Simulation summary

CoNi2Cu2 in R3m by PET-OMat-S (machine-learned potential) => formation energy 0.03 eV atom⁻¹
B<sub>3</sub>Pd<sub>4</sub> in C2/c by GGA-PBEsol => density of states within about 0.4 eV of the Fermi energy 0.320 states/eV per atom
Co<sub>6</sub>Ge<sub>6</sub>Zr in P6/mmm by SevenNet-0 (machine-learned potential) => average volume per atom 13.3 Å3/atom; vs lab value: volume = 13.32 Å³/atom (diffraction)
AsCa<sub>6</sub>Cl<sub>6</sub>P in P4/mmm by r²SCAN => calculated smallest direct gap 2.193 eV
rhombohedral diantimony triselenide by optB88-vdW => Hill shear modulus 23.00 GPa, isotropic Young's modulus in the Voigt–Reuss–Hill (VRH) scheme 57.85 GPa, elastic stiffness constant C<sub>11</sub> 87.85 GPa, elastic stiffness constant C<sub>12</sub> 24.64 GPa, elastic stiffness constant C<sub>13</sub> 25.93 GPa, elastic stiffness constant C<sub>33</sub> 45.81 GPa
ordered Ge<sub>0.25</sub>Si<sub>0.75</sub>O<sub>2</sub> in P3, +0.8% strain applied along the [0001] axis by GGA-PBEsol => mean ε<sub>trans</sub> -0.308 %
CoCsF<sub>6</sub>Pt in Imma by PBE+U => formation energy -2.19 eV atom⁻¹
MnNi2Cu2 in I4/mmm by PET-OMat-S (machine-learned potential) (remark: without LO-TO splitting) => highest Γ-point phonon frequency 271 cm^-1